Simulation summary

compound  symmetry  system  method  remark  result  measured
triclinic TaSbO₅  P1  P1-type order, 33% pairs of dissimilar atoms  WC  doubtful: it includes the strain energy of another functional's geometry  formation energy -1.96 eV/atom  -
trigonal Ag₂MnI₆O₁₈  P3  -  DFT-r2SCAN  -  net magnetic moment 0.11 μB/atom  -
AlN  -  shear strain of +1.5% between the [0001] and [11̄00] directions  DFT-PBEsol  -  mean distance to the nearest neighbour 1.889 Å; shortest distance from N to its first shell of neighbours 1.888 Å; longest distance from N to its first shell of neighbours 1.904 Å  -
tetragonal LaAlO₃  I4/mcm  -  TPSS  -  computed band gap 3.55 eV  LaAlO3 (R-3c): band gap = 5.6 eV (single crystal, optical measurement)
hexagonal Li₃As  P6₃/mmc  -  HSE06@PBE  -  computed band gap 1.24 eV  -
rhombohedral ordered HgTe₀.₅S₀.₅  R3̄m  -  LAK  -  density of states at the Fermi level 0.465 states/eV per atom  -
monoclinic Ni₃Al₄  C2/m  +1% [001] uniaxial strain  DFT-r2SCAN  -  density of states within about 0.2 eV of the Fermi level 0.478 states/eV per atom  -
hexagonal ordered W₀.₅Mo₀.₅S₂  P6̄m2  (0001) in-plane biaxial strain of +2%  DFT (LDA)  -  lowest optical phonon at the zone centre (negative if imaginary) 30.82 cm⁻¹  -
hexagonal Cr₂SbTe  P6̄m2  (0001) in-plane biaxial strain of -2.4%  r²SCAN+rVV10  -  net magnetic moment 1.75 μB/atom  -
orthorhombic NaTiNi₂F₁₀  Fdd2  -  PBE+U  -  largest spin moment on one atom 1.630 μB  -
tetragonal ordered Cd₀.₅Zn₀.₅S  P4̄m2  (001) in-plane biaxial strain of +2.25%  mBJ  -  computed band gap 3.06 eV  -
CdAlS2Cl  P2/m  -  WC  -  formation energy -0.82 eV/atom  -
orthorhombic Sr₂InVS₆  Pmm2  -  PBEsol0  -  computed smallest direct gap 1.868 eV  -
Hf3ZrS8  P-3m1  -  rVV10  -  computed smallest direct gap 1.441 eV  -
LaMn2Si2  I4/mmm  +3% uniaxial strain along [110]  MACE-MPA-0 (machine-learned potential)  -  volume 17.7 Å³/atom  unstrained LaMn2Si2 (I4/mmm): volume = 17.96 Å³/atom (diffraction)
tetragonal Pb₂ZrTiO₆  P4mm  -  DFT-PBEsol  -  density 7.991 g/cm³; mean distance to the nearest neighbour 2.035 Å; lattice constant a 5.629 Å; lattice constant c 4.259 Å; shortest distance from Pb to another atom 2.512 Å  -
tetragonal MnFePt₆  P4/mmm  uniaxially strained by +1.5% along [110], zero transverse strain  DFT-r2SCAN  -  density of states within about 0.2 eV of the Fermi level 0.641 states/eV per atom; spin polarisation near the Fermi level 5.69 %; largest spin moment on one atom 4.104 μB; energy relative to the unstrained cell 3.752 meV/atom; uniaxial stress, positive in tension 5.279 GPa  -
rhombohedral HPTe₃  R3̄  -  vdW-DF-cx  -  volume 22.6 Å³/atom  -
orthorhombic TiBrCl  Imma  -  DFT-PBE  -  density 3.992 g/cm³; mean distance to the nearest neighbour 2.754 Å; lattice constant a 6.488 Å; lattice constant b 12.94 Å; lattice constant c 6.468 Å  -
orthorhombic V₂WGe₆  C222  -  DFT-PBE  -  volume 15.1 Å³/atom  -
Sr2NiMoO6  Fm-3m  -  DFT-PBEsol  -  volume 11.9 Å³/atom  Sr2NiMoO6 (I4/m): volume = 12.16 Å³/atom (diffraction)
tetragonal NbAs₂  I4/mmm  -  PBE+D3(BJ)  -  volume 16.2 Å³/atom  NbAs2 (C2/m): volume = 18.01 Å³/atom (295 K, diffraction)
rock-salt ZnO  Fm3̄m  -  HSE06@PBE  -  computed band gap 2.71 eV  ZnO (phase not stated): band gap = 3.37 eV (direct, bulk, approximate)
orthorhombic Pd₂GeIn  C222  P = 2.5 GPa  SCAN  -  density of states within about 0.2 eV of the Fermi level 0.467 states/eV per atom; mean Fermi velocity 6.015 10⁵ m/s  -
α-GeTe  R3m  -  DFT-r2SCAN  without LO-TO splitting  highest zone-center phonon frequency 156 cm-1  highest zone-centre phonon = 123 cm⁻¹ (Raman)
orthorhombic Co₄Pd  Cmcm  -3% [100] uniaxial strain  DFT-PBE  -  longest distance from Co to its first shell of neighbours 2.825 Å; mean transverse strain 0.953 %  -
TiGe  F-43m  -  PET-OMat-S (machine-learned potential)  without LO-TO splitting  highest zone-center phonon frequency 246 cm-1  -
ZrTiN2  P3m1  -  DFT (LDA)  -  density of states within about 0.4 eV of the Fermi level 0.366 states/eV per atom  -
KMnMo2O8  C2/m  -  DFT-r2SCAN  -  net magnetic moment 0.00 μB/atom  -
cubic Li  Im3̄m  -  rVV10  -  volume 19.9 Å³/atom  volume = 21.61 Å³/atom (293 K, diffraction)
trigonal PtOTe  P3m1  -  HSE06+SOC  -  computed band gap 0.00 eV  -
LiH2N  P42/ncm  -  PBE+D3(BJ)  -  computed smallest direct gap 3.521 eV  -